{"compound": "tetragonal NaBeP", "space_group": "No. 129", "method": "r2SCAN", "directionally averaged lattice thermal conductivity κ_L at 300 K [W/mK]": 10.50, "κ_L perpendicular to c at 300 K [W/mK]": 13.43, "c-axis κ_lat at 300 K [W/mK]": 4.630, "average lattice thermal conductivity of the isotopically pure crystal at 300 K [W/mK]": 10.50}
{"compound": "trigonal MgZnO₂", "space_group": "No. 164", "system": "at 10 gigapascals", "method": "r2SCAN", "directionally averaged lattice thermal conductivity κ_L at 300 K [W/mK]": 11.59, "κ_L perpendicular to c at 300 K [W/mK]": 13.34, "c-axis κ_lat at 300 K [W/mK]": 8.079, "average lattice thermal conductivity of the isotopically pure crystal at 300 K [W/mK]": 11.96}
{"compound": "cubic LiYPdGe", "space_group": "No. 216", "method": "r2SCAN", "directionally averaged lattice thermal conductivity κ_L at 300 K [W/mK]": 2.201, "average lattice thermal conductivity of the isotopically pure crystal at 300 K [W/mK]": 2.240}
{"compound": "hexagonal chromium disilicide", "method": "PET-OMat-S (machine-learned potential)", "directionally averaged lattice thermal conductivity κ_L at 300 K [W/mK]": 19.98, "κ_L perpendicular to c at 300 K [W/mK]": 18.46, "c-axis κ_lat at 300 K [W/mK]": 23.03, "average lattice thermal conductivity of the isotopically pure crystal at 300 K [W/mK]": 20.77, "experiment": "thermal conductivity 10.6 W/(m K) (293 K), thermal conductivity 10.5 W/(m K) (single crystal, in the basal plane, 300 K, less the electrons' part), thermal conductivity 14.5 W/(m K) (single crystal, along c, 300 K, less the electrons' part)"}
{"compound": "SrSc2ZrO6", "space_group": "P-3m1", "method": "PBEsol", "remark": "doubtful", "directionally averaged lattice thermal conductivity κ_L at 300 K [W/mK]": 4.498, "κ_L perpendicular to c at 300 K [W/mK]": 4.940, "average lattice thermal conductivity of the isotopically pure crystal at 300 K [W/mK]": 4.505}
{"compound": "rutile-type ZrO2", "space_group": "P42/mnm", "system": "+1% biaxial strain in the (001) plane", "method": "PET-MAD-S 1.6 (machine-learned potential)", "directionally averaged lattice thermal conductivity κ_L at 300 K [W/mK]": 16.19, "κ_L perpendicular to c at 300 K [W/mK]": 13.85, "c-axis κ_lat at 300 K [W/mK]": 20.87, "average lattice thermal conductivity of the isotopically pure crystal at 300 K [W/mK]": 16.42, "experiment": "unstrained ZrO2 (cubic, Fm-3m): thermal conductivity 2 W/(m K) (ceramic); unstrained ZrO2 (phase not stated): thermal conductivity 2 W/(m K) (273 to 1473 K), thermal conductivity 2 W/(m K) (ceramic, stabilised)"}
{"compound": "rhombohedral Si₃Ge₅", "space_group": "No. 160", "method": "PET-MAD-S 1.6 (machine-learned potential)", "directionally averaged lattice thermal conductivity κ_L at 300 K [W/mK]": 36.28, "κ_L perpendicular to c at 300 K [W/mK]": 43.25, "average lattice thermal conductivity of the isotopically pure crystal at 300 K [W/mK]": 40.14}
{"compound": "rhombohedral Al₅AsSb₄", "space_group": "No. 160", "system": "at 2 gigapascals", "method": "PET-MAD-S 1.6 (machine-learned potential)", "directionally averaged lattice thermal conductivity κ_L at 300 K [W/mK]": 28.78, "κ_L perpendicular to c at 300 K [W/mK]": 31.27, "average lattice thermal conductivity of the isotopically pure crystal at 300 K [W/mK]": 29.21}
{"compound": "AgGaTe2", "space_group": "I-42d", "method": "PET-OMAD-S (machine-learned potential)", "directionally averaged lattice thermal conductivity κ_L at 300 K [W/mK]": 2.109, "κ_L perpendicular to c at 300 K [W/mK]": 2.162, "c-axis κ_lat at 300 K [W/mK]": 2.003, "average lattice thermal conductivity of the isotopically pure crystal at 300 K [W/mK]": 2.121, "experiment": "thermal conductivity 1 W/(m K) (chalcopyrite, 300 K)"}
{"compound": "SnGe2", "space_group": "P-3m1", "method": "PBEsol", "remark": "doubtful: two programs disagree under PBEsol; metallic, and in good metals electrons carry most of the heat; the lattice part leaves out scattering by electrons, so may be too high", "directionally averaged lattice thermal conductivity κ_L at 300 K [W/mK]": 18.57, "κ_L perpendicular to c at 300 K [W/mK]": 19.22, "c-axis κ_lat at 300 K [W/mK]": 17.29, "average lattice thermal conductivity of the isotopically pure crystal at 300 K [W/mK]": 19.99}
{"compound": "wurtzite BeO", "space_group": "P63mc", "system": "at 2 GPa", "method": "PET-OMat-S+D3(BJ) (machine-learned potential)", "directionally averaged lattice thermal conductivity κ_L at 300 K [W/mK]": 372.8, "κ_L perpendicular to c at 300 K [W/mK]": 374.7, "c-axis κ_lat at 300 K [W/mK]": 369.0, "average lattice thermal conductivity of the isotopically pure crystal at 300 K [W/mK]": 380.0, "experiment": "BeO (P63mc) at ambient pressure: thermal conductivity 2.5 W/(cm K), or 250 W/(m K) (approximate), thermal conductivity 2.2 W/(cm K) (ceramic, 99.5% BeO); BeO (bromellite, P63mc) at ambient pressure: thermal conductivity 370 W/(m K) (in the basal plane)"}
{"compound": "CdHgS2", "space_group": "P-4m2", "system": "1 + 1 superlattice", "method": "r2SCAN", "directionally averaged lattice thermal conductivity κ_L at 300 K [W/mK]": 1.639, "κ_L perpendicular to c at 300 K [W/mK]": 1.850, "c-axis κ_lat at 300 K [W/mK]": 1.216, "average lattice thermal conductivity of the isotopically pure crystal at 300 K [W/mK]": 1.657}
{"compound": "In3GaBi4", "space_group": "I-42m", "method": "PET-OMat-S (machine-learned potential)", "remark": "metallic, and in good metals electrons carry most of the heat; the lattice part leaves out scattering by electrons, so may be too high", "directionally averaged lattice thermal conductivity κ_L at 300 K [W/mK]": 4.414, "κ_L perpendicular to c at 300 K [W/mK]": 4.596, "c-axis κ_lat at 300 K [W/mK]": 4.051, "average lattice thermal conductivity of the isotopically pure crystal at 300 K [W/mK]": 4.417}
{"compound": "trigonal MgCdSSe", "space_group": "No. 156", "method": "PET-OMAD-S (machine-learned potential)", "directionally averaged lattice thermal conductivity κ_L at 300 K [W/mK]": 7.884, "κ_L perpendicular to c at 300 K [W/mK]": 8.604, "c-axis κ_lat at 300 K [W/mK]": 6.443, "average lattice thermal conductivity of the isotopically pure crystal at 300 K [W/mK]": 8.114}
{"compound": "trigonal Hg₃Se₂Te", "space_group": "No. 156", "method": "PBEsol", "remark": "doubtful: two programs disagree under PBEsol", "directionally averaged lattice thermal conductivity κ_L at 300 K [W/mK]": 1.103, "κ_L perpendicular to c at 300 K [W/mK]": 1.047, "c-axis κ_lat at 300 K [W/mK]": 1.216, "average lattice thermal conductivity of the isotopically pure crystal at 300 K [W/mK]": 1.106}
{"compound": "trigonal Al₃P₂As", "space_group": "No. 156", "system": "at 2 gigapascals", "method": "PET-OMat-S (machine-learned potential)", "directionally averaged lattice thermal conductivity κ_L at 300 K [W/mK]": 47.27, "κ_L perpendicular to c at 300 K [W/mK]": 54.09, "c-axis κ_lat at 300 K [W/mK]": 33.63, "average lattice thermal conductivity of the isotopically pure crystal at 300 K [W/mK]": 47.27}
{"compound": "tetragonal InAlN₂", "space_group": "No. 115", "system": "at 6 gigapascals", "method": "PET-MAD-S 1.6 (machine-learned potential)", "remark": "doubtful", "directionally averaged lattice thermal conductivity κ_L at 300 K [W/mK]": 132.2, "κ_L perpendicular to c at 300 K [W/mK]": 149.9, "c-axis κ_lat at 300 K [W/mK]": 96.80, "average lattice thermal conductivity of the isotopically pure crystal at 300 K [W/mK]": 134.1}
{"compound": "tetragonal AgIn₂SbS₂", "space_group": "No. 119", "method": "r2SCAN", "directionally averaged lattice thermal conductivity κ_L at 300 K [W/mK]": 1.460, "κ_L perpendicular to c at 300 K [W/mK]": 1.827, "average lattice thermal conductivity of the isotopically pure crystal at 300 K [W/mK]": 1.463}
{"compound": "In2SbBi", "space_group": "I-42d", "method": "PBEsol", "remark": "doubtful", "directionally averaged lattice thermal conductivity κ_L at 300 K [W/mK]": 4.001, "κ_L perpendicular to c at 300 K [W/mK]": 4.058, "c-axis κ_lat at 300 K [W/mK]": 3.888, "average lattice thermal conductivity of the isotopically pure crystal at 300 K [W/mK]": 4.004}
{"compound": "rhombohedral InGaN₂", "space_group": "No. 166", "system": "at 6 gigapascals", "method": "PET-MAD-S 1.6 (machine-learned potential)", "directionally averaged lattice thermal conductivity κ_L at 300 K [W/mK]": 8.870, "κ_L perpendicular to c at 300 K [W/mK]": 8.404, "c-axis κ_lat at 300 K [W/mK]": 9.800, "average lattice thermal conductivity of the isotopically pure crystal at 300 K [W/mK]": 8.893}
{"compound": "tetragonal Ga₃PSb₂", "space_group": "No. 119", "system": "at 0.5 gigapascals", "method": "PET-OMat-S (machine-learned potential)", "directionally averaged lattice thermal conductivity κ_L at 300 K [W/mK]": 14.35, "κ_L perpendicular to c at 300 K [W/mK]": 15.61, "average lattice thermal conductivity of the isotopically pure crystal at 300 K [W/mK]": 14.60}
{"compound": "tetragonal MgAg₂SiSe₄", "space_group": "No. 82", "method": "r2SCAN", "remark": "doubtful: two programs disagree under PBEsol", "directionally averaged lattice thermal conductivity κ_L at 300 K [W/mK]": 0.569, "c-axis κ_lat at 300 K [W/mK]": 0.544, "average lattice thermal conductivity of the isotopically pure crystal at 300 K [W/mK]": 0.574}
{"compound": "tetragonal Mg₃Zn₂O₅", "space_group": "No. 139", "system": "strained +3.6% in shear between [001] and [100]", "method": "PET-MAD-S 1.6+D3(BJ) (machine-learned potential)", "directionally averaged lattice thermal conductivity κ_L at 300 K [W/mK]": 13.93, "κ_L perpendicular to c at 300 K [W/mK]": 15.94, "average lattice thermal conductivity of the isotopically pure crystal at 300 K [W/mK]": 14.31}
{"compound": "Sc₂MgSe₄ spinel", "method": "PET-MAD-S 1.6 (machine-learned potential)", "directionally averaged lattice thermal conductivity κ_L at 300 K [W/mK]": 7.835, "average lattice thermal conductivity of the isotopically pure crystal at 300 K [W/mK]": 8.057}
{"compound": "tetragonal KZnP", "space_group": "No. 129", "method": "r2SCAN", "directionally averaged lattice thermal conductivity κ_L at 300 K [W/mK]": 3.876, "average lattice thermal conductivity of the isotopically pure crystal at 300 K [W/mK]": 3.925}
{"compound": "Mg2ZnN2", "space_group": "I4/mmm", "system": "+1% uniaxial strain along [100]", "method": "PET-OMAD-S (machine-learned potential)", "directionally averaged lattice thermal conductivity κ_L at 300 K [W/mK]": 12.43, "κ_L perpendicular to c at 300 K [W/mK]": 11.86, "c-axis κ_lat at 300 K [W/mK]": 13.56, "average lattice thermal conductivity of the isotopically pure crystal at 300 K [W/mK]": 13.14}
{"compound": "rhombohedral Mg₃ZnO₄", "space_group": "No. 166", "system": "ε_[11̄00] = +1.6%, uniaxial", "method": "PET-MAD-S 1.6+D3(BJ) (machine-learned potential)", "directionally averaged lattice thermal conductivity κ_L at 300 K [W/mK]": 12.16, "κ_L perpendicular to c at 300 K [W/mK]": 14.88, "c-axis κ_lat at 300 K [W/mK]": 6.723, "average lattice thermal conductivity of the isotopically pure crystal at 300 K [W/mK]": 12.70}
{"compound": "cubic LiScAuTl", "space_group": "No. 216", "method": "r2SCAN", "directionally averaged lattice thermal conductivity κ_L at 300 K [W/mK]": 3.534, "average lattice thermal conductivity of the isotopically pure crystal at 300 K [W/mK]": 3.549}
{"compound": "rhombohedral BeHgS₂", "space_group": "No. 160", "method": "r2SCAN", "remark": "doubtful: two programs disagree under PBEsol", "directionally averaged lattice thermal conductivity κ_L at 300 K [W/mK]": 2.886, "κ_L perpendicular to c at 300 K [W/mK]": 3.351, "c-axis κ_lat at 300 K [W/mK]": 1.956, "average lattice thermal conductivity of the isotopically pure crystal at 300 K [W/mK]": 2.900}
{"compound": "zinc-blende ZnS", "method": "r2SCAN", "remark": "doubtful: two programs disagree under PBEsol", "directionally averaged lattice thermal conductivity κ_L at 300 K [W/mK]": 34.80, "average lattice thermal conductivity of the isotopically pure crystal at 300 K [W/mK]": 39.58, "experiment": "thermal conductivity 27 W/(m K) (m-ZnS grade)"}
{"compound": "wurtzite cadmium(II) selenide", "space_group": "No. 186", "method": "PET-OMat-S (machine-learned potential)", "directionally averaged lattice thermal conductivity κ_L at 300 K [W/mK]": 8.551, "κ_L perpendicular to c at 300 K [W/mK]": 8.343, "c-axis κ_lat at 300 K [W/mK]": 8.968, "average lattice thermal conductivity of the isotopically pure crystal at 300 K [W/mK]": 8.725, "experiment": "thermal conductivity 6.2 W/(m K) (wurtzite, single crystal), thermal conductivity 6.2 W/(m K) (hexagonal, point group 6mm, single crystal, in the basal plane, 293 K), thermal conductivity 6.9 W/(m K) (hexagonal, single crystal, along c)"}
{"compound": "rhombohedral AlN (aluminium nitride)", "space_group": "No. 160", "system": "at 7.5 gigapascals", "method": "PET-MAD-S 1.6 (machine-learned potential)", "directionally averaged lattice thermal conductivity κ_L at 300 K [W/mK]": 250.1, "κ_L perpendicular to c at 300 K [W/mK]": 276.7, "average lattice thermal conductivity of the isotopically pure crystal at 300 K [W/mK]": 250.4, "experiment": "AlN (P63mc) at ambient pressure: thermal conductivity 285 W/(m K) (295 K), thermal conductivity 260 W/(m K) (substrate ceramic)"}